DFT results

At the HSE06 level, AgH₂PO₄ (space group No. 43) shows a volume per atom of 11 Å³/atom. According to HSE12s, HfPd₂In (space group No. 123) has a volume per atom of 18 Å³/atom. According to MACE-MPA-0 (machine-learned potential), TiMo₅Ir₂ (space group No. 115) has a volume per atom of 15 Å³/atom. According to HSE06, Cd3PCl3 (space group Pm) has a volume per atom of 32 Å³/atom. Experiment gives Cd3PCl3 (P-3m1) a volume of 25.71 Å³/atom (diffraction). At the CHGNet 0.3.0 (machine-learned potential) level, B2 ReAl shows a volume per atom of 14 Å³/atom. At the MACE-MPA-0 (machine-learned potential) level, Co₂PtSnGe (space group No. 38) (at 6 GPa) shows a volume per atom of 16 Å³/atom. According to r2SCAN+rVV10, C₂H₅N₇O₄ (space group No. 14) (at 1 GPa) has a volume per atom of 9 Å³/atom. In the lab, C2H5N7O4 (P21/c) at ambient pressure shows a volume of 9.37 Å³/atom (153 K, diffraction). At the PBEsol level, CsAlAsH (space group No. 156) shows a volume per atom of 24 Å³/atom. According to PET-OMat-S (machine-learned potential), Ti₆IrS₂ (space group No. 189) has a volume per atom of 15 Å³/atom. According to MACE-MPA-0 (machine-learned potential), post-perovskite Fe2O3 (space group Cmcm) (-1.6% biaxial strain in the (001) plane) has a volume per atom of 10 Å³/atom. When unstrained Fe2O3 (R-3c) is measured, the volume is 10.06 Å³/atom (diffraction). According to HSEsol, TiCoPtZn (space group No. 216) (remark: not the ground state) has a volume per atom of 14 Å³/atom. At the PET-MAD-S 1.6 (machine-learned potential) level, Ba₂Pt₂Pd₂P₃ (space group No. 119) shows a volume per atom of 20 Å³/atom. According to mBEEF, Ta₃Os (space group No. 223) (+0.75% uniaxial strain along [110]) has a volume per atom of 16 Å³/atom. According to r2SCAN, Nb₃CrN₄ (space group No. 166) has a volume per atom of 10 Å³/atom. At the PBEsol level, Nb₃Cr₈Zn (space group No. 156) shows a volume per atom of 13 Å³/atom. At the rev-vdW-DF2 level, CrF₆ (space group No. 148) (-0.75% biaxial strain in the (11-20) plane) (remark: doubtful: two programs disagree under rev-vdW-DF2) shows a volume per atom of 13 Å³/atom. At the HSE06 level, Fe₆C₃N₂ (space group No. 166) (at 2 GPa) shows a volume per atom of 9 Å³/atom. According to PBEsol, Ba6AlSbAs (space group P-6) has a volume per atom of 39 Å³/atom. According to r2SCAN, SiGe₄C₃ (space group No. 121) has a volume per atom of 14 Å³/atom. According to PBEsol, ordered In₀.₇₅Al₀.₂₅P₀.₇₅As₀.₂₅ (space group No. 156) (-0.75% biaxial strain in the (0001) plane) has a volume per atom of 24 Å³/atom. At the PET-OMat-S (machine-learned potential) level, ZnCu4In (space group F-43m) shows a volume per atom of 14 Å³/atom. According to PET-OMAD-S (machine-learned potential), NaBiS₂ (space group No. 123) has a volume per atom of 22 Å³/atom. According to PBEsol, In₃Al₂N₂Sb₃ (space group No. 160) has a volume per atom of 24 Å³/atom. At the r2SCAN level, TiMo₃ (space group No. 225) (+2% biaxial strain in the (111) plane) shows a volume per atom of 16 Å³/atom. At the HSE06 level, ZrCoCu4 (space group F-43m) (remark: doubtful) shows a volume per atom of 14 Å³/atom. According to r2SCAN+D3(BJ), C₁₀H₁₀Br₂N₂ (space group No. 2) (at 4 GPa) (remark: doubtful: the cell isn't fully relaxed) has a volume per atom of 10 Å³/atom. At the MACE-MPA-0 (machine-learned potential) level, Fe6SnSi (space group P4/mmm) (+2.4% uniaxial strain along [110]) shows a volume per atom of 12 Å³/atom. According to SevenNet-0 (machine-learned potential), Sn₃SeTe₂ (space group No. 139) has a volume per atom of 31 Å³/atom. According to PBEsol, ZrTi₆Sn₄ (space group No. 166) (+1% biaxial strain in the (0001) plane) has a volume per atom of 19 Å³/atom. According to HSE06, Rb₅CuBiAs (space group No. 160) has a volume per atom of 39 Å³/atom. At the PBEsol level, YRhH₆ (space group No. 166) shows a volume per atom of 8 Å³/atom. According to LDA, CoPtNi6 (space group P-6m2) has a volume per atom of 11 Å³/atom.